When the (001) surface of Zr2ZnC (zirconium zinc carbide) in Cmcm, no. 63 (4.5-Å-thick slab) is calculated with DFT-r2SCAN, the mean distance to the nearest neighbour is 2.413 Å, the distance between the film's outermost nuclei is 2.609 Å and the shortest distance between two atoms is 2.266 Å.
We ran DFT-HSE06 on the (110) surface of Nb4Mo3Cr intermetallic in P4/mmm, no. 123 (11.2-Å-thick slab) and found that its theoretical band gap is 0.00 eV.
We ran DFT-PBEsol on a neutral copper vacancy defect (Vac(Cu)) in bandylite (H4CuBO4Cl) (pure-element reservoirs, 44-atom supercell) (remark: doubtful: the cell isn't fully relaxed) and found that its formation energy is 2.91 eV.
We ran vdW-DF3-opt2 on a neutral scandium vacancy defect (Vac(Sc)) (13-fold site) in Sc3Rh2Ag intermetallic in P4/mmm, no. 123 (simulation box of 24 atoms) and found that its density of states within about 0.4 eV of the Fermi level is 0.608 states/eV per atom.
We ran DFT-HSE06 on Al substituting for Pt (5-fold site) in LaPt2Ga in Pnma (1 in 16) and found that its density of states within about 0.4 eV of the Fermi level is 0.453 states/eV per atom.
When the (010) surface of Al4CO4 in Cmc21 (8.6 Å film) is calculated with rSCAN, the ionization energy is 5.78 eV.
We ran DFT-r2SCAN on L12 TaCo3 in Pm-3m and found that its density of states within about 0.4 eV of the Fermi level is 0.832 states/eV per atom.
When Ru4FeIr4 in I4/mmm is calculated with r2SCAN+rVV10 (remark: doubtful: it includes the strain energy of another functional's geometry), the formation energy is 0.00 eV per atom.
When a neutral Pt vacancy (11-fold site) in Pt5SnP in P4/mmm (28-atom cell) is calculated with DFT-r2SCAN, the largest shift of a host atom is 0.104 Å.
When a bismuth atom occupying a selenium lattice site (Bi(Se)) (site 1 of 3) in ZrSn3Se8 (zirconium tin selenide) in P2/m, no. 10 (on 1 of 16 sublattice sites) is calculated with r2SCAN+D3(BJ), the substitution energy is 1.68 eV.
When an atomically thin sheet of arsenious oxide in C2, no. 5 (2L) is calculated with rVV10, the hole mass (harmonic mean over directions) is 1.325 m_e.
We ran DFT-PBEsol on the (100) surface of ZrIrSi (zirconium iridium silicide) in Pnma, no. 62 (6.5-Å-thick slab) and found that its work function is 4.70 eV.
We ran DFT-r2SCAN on the (110) surface of La2Ni3Si2 in C2/m (10.4 Å film) and found that its surface energy is 1.32 J/m².
We ran DFT-r2SCAN on a neutral nickel vacancy defect (Vac(Ni)) in Co5NiCu2 intermetallic in Pmm2, no. 25 (simulation box of 32 atoms) and found that its mean outward shift of the defect site's first shell of neighbours is -0.024 Å and its largest shift of a host atom is 0.047 Å.
We ran DFT-r2SCAN on the (101) surface of BaFe2Si2 (barium iron silicide) in I4/mmm, no. 139 (3.8-Å-thick slab) and found that its magnetic moment is 0.78 μB per atom.
We ran DFT-HSE06 on a hydrogen atom occupying an oxygen lattice site (H(O)) (5-fold site) in palmierite-type barium orthovanadate (on 1 of 16 sublattice sites) and found that its lattice constant a is 5.784 Å, its lattice constant c is 21.26 Å, its mean distance from the doped site to its nearest neighbour is 1.714 Å and its change in volume per atom is 0.165 %.
When a neutral gallium vacancy defect (Vac(Ga)) (site 1 of 2) in Ga5AlAs6 (gallium aluminum arsenide) in P31m, no. 157 (pure-element reservoirs, 36-atom supercell) is calculated with DFT-r2SCAN, the formation energy is 3.77 eV.
When a neutral magnesium-on-tin antisite (Mg(Sn)) (site 1 of 2) in CsRbMgSn intermetallic in Amm2, no. 38 (pure-element reservoirs, 32-atom supercell) is calculated with DFT-PBEsol, the formation energy is 1.84 eV.
We ran SOGGA11 on Ni substituting for Cr (site 2 of 3) in Cr2Se3 in P-31c (1 in 16) (remark: doubtful) and found that its density of states within about 0.4 eV of the Fermi level is 0.472 states/eV per atom, its net spin moment of the cell is 42.06 μB and its largest spin moment on one atom is 2.877 μB.
When M-terbium orthotantalate(010) (10.9-Å-thick slab) is calculated with HSE12, the largest spin moment on one atom is 5.918 μB.
We ran DFT-r2SCAN on CsRbCaH4 (cesium rubidium calcium hydride) in Cmcm, no. 63 and found that its volume is 22.4 Å³ per atom.
We ran EAM (force field) on Ni5Cu7 intermetallic in P3m1, no. 156 and found that its elastic constant C44 is 47.38 GPa and its Poisson's ratio (Hill average) is 0.301.
When a silicon atom occupying an oxygen lattice site (Si(O)) (next to 2 Mo and 2 Ni) in Ni2Mo3O8 (nickel molybdenum oxide) in P63mc, no. 186 (on 1 of 16 sublattice sites) is calculated with DFT-r2SCAN (remark: doubtful), the mean distance from the doped site to its 4 nearest neighbours is 1.803 Å and the change in volume per atom is 1.629 %.
When a neutral Pt vacancy (site 2 of 3) in Ba2Pt5Ga4 in Fmmm (33-atom cell, from the pure elements) is calculated with PET-OMAD-S (machine-learned potential), the formation energy is 1.48 eV.
We ran PET-OMat-S (machine-learned potential) on Mg4Rh2SnGe (magnesium rhodium tin germanide) in P-6m2, no. 187 (remark: without LO-TO splitting) and found that its highest zone-center phonon is 286 cm⁻¹.
We ran DFT-r2SCAN on a tin atom occupying a scandium lattice site (Sn(Sc)) in BaScO3 (barium scandium oxide) in Pm-3m, no. 221 (on 1 of 8 sublattice sites) and found that its lattice constant a is 4.171 Å, its mean distance from the doped site to its 6 nearest neighbours is 2.061 Å and its change in volume per atom is -0.288 %.
We ran DFT-PBEsol on a strontium atom occupying a vanadium lattice site (Sr(V)) in ilmenite-type VCuO3 in R-3, no. 148 (on 1 of 8 sublattice sites) and found that its theoretical widest gap near the Fermi level is 0.554 eV and its theoretical gap between filled and empty levels is 0.000 eV.
When a neutral cesium vacancy defect (Vac(Cs)) in CsTlBr2 (cesium thallium bromide) in R-3m, no. 166 (pure-element reservoirs, 28-atom supercell) is calculated with MACE-MPA-0 (machine-learned potential), the formation energy is 2.98 eV.
We ran DFT-r2SCAN on Fr6Ga8Sn in Cm (close pair) and found that its interaction energy of the pair (negative for attraction) is 0.092 eV.
We ran DFT-HSE06 on a neutral nickel-on-silicon antisite (Ni(Si)) (next to 3 Co and 1 Ni) in Hf2CoNiSi2 (hafnium cobalt nickel silicide) in R3m, no. 160 (simulation box of 24 atoms) and found that its density of states within about 0.4 eV of the Fermi level is 0.177 states/eV per atom, its spin polarisation near the Fermi level is 20.45 %, its net spin moment of the cell is 3.986 μB and its largest spin moment on one atom is 1.615 μB.
When ordered MgS0.8Se0.2(100) in I4/mmm, no. 139 (5.6-Å-thick slab) is calculated with HISS, the ionization energy is 4.73 eV.
In experiments on undoped ScNbO4 (monoclinic wolframite-type, P2/c), the band gap is 4.8 eV (powder, UV-vis diffuse reflectance). When an aluminum atom occupying a scandium lattice site (Al(Sc)) in monoclinic wolframite scandium orthoniobate (on 1 of 4 sublattice sites) is calculated with DFT-HSE06, the theoretical widest gap near the Fermi level is 5.126 eV and the theoretical gap between filled and empty levels is 5.126 eV.